First-principles data

We ran PET-MAD-S 1.6+D3(BJ) (machine-learned potential) on 3R-gallium selenide ((0001) in-plane biaxial strain of +2%) and found that its V/N is 25.0 A^3/atom. Measurements on unstrained GaSe (P63/mmc) find a volume of 24.13 Å³/atom (diffraction).

We ran DFT-PBEsol on CdIn$_2$Se$_4$ (cadmium indium selenide) [C2, monoclinic] and found that its V/N is 28.2 A^3/atom.

When BN$_2$Sc [P$\bar{6}$m2, hexagonal] is calculated with r²SCAN+rVV10 (remark: doubtful: it includes the strain energy of another functional's geometry), the formation energy per atom is 0.21 eV/atom.

We ran DFT-r2SCAN on GeNi$_2$Pd$_2$Si [P$\bar{6}$m2, hexagonal] and found that its formation energy per atom is -0.26 eV/atom.

When AgCuIn2Se4 [Aem2] is calculated with PET-OMat-S (machine-learned potential), the G$_{VRH}$ is 15.86 GPa, the aggregate Young's modulus Y (VRH) is 42.77 GPa, the ω$_{max}$(Γ) of the simulation cell is 209.8 1/cm, the E − E(I$\bar{4}$ ordering) is 27.59 meV atom⁻¹, the Poisson's ratio ν$_H$ in the Hill approximation is 0.348 and the aggregate compressional wave velocity V$_P$ is 3.531 km/s.

We ran DFT-PBEsol on Br$_6$CdHgK$_2$ [P4/mmm, tetragonal] (at p = 4.5 GPa) and found that its a-axis lattice constant is 5.262 Å, its c is 10.59 Å, its crystal density is 4.933 g/cm3, its mean NN distance is 2.836 Å and its average of the 2 shortest interatomic distances from the Br site is 2.636 Å.

We ran DFT-PBE on ordered Zr$_{0.5}$Ti$_{0.5}$Si$_2$ [F222, orthorhombic] and found that its V/N is 15.5 A^3/atom.

When FeI2 [P-3m1] is calculated with r²SCAN+rVV10, the magnetic moment is 1.33 μB/atom.